Within DFT-PBE, V_{Si} (q = 0) (10-fold site) in IrCoSi4 in R-3m (24-atom cell, from the pure elements) (remark: doubtful: it includes the strain energy of another functional's geometry) is found to have an energy of formation of 2.3 eV.
Within AM05, V_{Cd} (q = 0) in CdHfO3 in R3c (70-atom cell, from the pure elements) (remark: doubtful: it includes the strain energy of another functional's geometry) is found to have an energy of formation of 4.8 eV.
Within PET-MAD-S 1.6 (machine-learned potential), Hf3Ti2N5 in C2/m is found to have a lowest ω_opt(Γ) (< 0 if imaginary) of 100.2 1/cm.
Within DFT-r2SCAN, Si_{As} in Al6AsP2Sb3 in Cm (1 in 4) (remark: doubtful: it includes the strain energy of another functional's geometry) is found to have a substitutional energy of 1.7 eV.
ScGa3Al2N6 in P3m1 was studied in PET-OMat-S (machine-learned potential), where its Hill-averaged shear modulus G_H equals 92.09 GPa, its Hill-averaged Young's modulus equals 233.3 GPa, its stiffness matrix element C11 equals 310.6 GPa, its stiffness matrix element C12 equals 105.0 GPa, its stiffness matrix element C13 equals 87.51 GPa and its stiffness matrix element C33 equals 320.2 GPa.
Within vdW-DF-C09, a neutral Zr vacancy in Hf3ZrC4 in Cmmm (32-atom cell, from the pure elements) (remark: doubtful: it includes the strain energy of another functional's geometry) is found to have an energy of formation of 9.6 eV.
Mg6ZnO7 in R-3m was studied in DFT-PBE, where its unit-cell parameter a equals 3.014 Å and its cell parameter along the c axis equals 51.63 Å.
Li_{In} (q = 0) in LiInO2 in P4/nmm (under +1.5% of biaxial strain in the (001) plane (on the ordered crystal's own axes), 32-atom cell) was studied in PBEsol+D3, where its total spin moment per cell equals 2 Bohr magnetons and its largest local spin magnetic moment μ_spin equals 0.409 Bohr magnetons.
Hf_{Zr} in C16 Zr2Ni (1 in 16) was studied in DFT-r2SCAN (remark: doubtful: it includes the strain energy of another functional's geometry), where its substitutional energy equals 0.0 eV.
Within r2SCAN+D3(BJ), BiSbSeTe2 in P2/m is found to have an average interlayer spacing of 10.29 Å.
Within HSE03, an ultrathin sheet of BN in P-6m2 (1 layer) is found to have a calculated E_g (direct) of 5.805 eV. When BN (hexagonal (layered), P63/mmc) is measured, the smallest direct gap is 6.42 eV (film, 300 K, photocurrent excitation spectroscopy).
Hf4AgZnAl2Ga4 in P-1 was studied in revTPSS, where its density of states within about 0.4 eV of the Fermi energy equals 0.511 states/eV per atom.
Hf_{Ti} in TiAlAs in Fdd2 (under +2.4% of biaxial strain in the (001) plane (on the ordered crystal's own axes), 1 in 8) was studied in DFT-PBE, where its unit-cell parameter a equals 5.174 Å, its b lattice parameter equals 9.105 Å, its cell parameter along the c axis equals 8.541 Å, its average bond length at the dopant site (10 nearest neighbors) equals 2.878 Å and its change in average atomic volume equals 0.610 %.
Within HSE06@PBE, the (110) facet of ordered CsAuBr1.5Cl1.5 in Fmm2 (12.0 Å film) (remark: doubtful: the k-mesh, or the interpolation on it, may be too coarse) is found to have a calculated E_g (direct) of 2.054 eV.
V_{Se} (q = 0) (site 1 of 3) in ordered InSe0.75S0.25 in P3m1 (32-atom cell, from the pure elements) was studied in r2SCAN+D3(BJ), where its energy of formation equals 2.7 eV.
Within PET-OMAD-S+D3(BJ) (machine-learned potential), a sheet of γ-InSe in R3m (1 layer) is found to have a formation enthalpy of -0.3 eV per atom.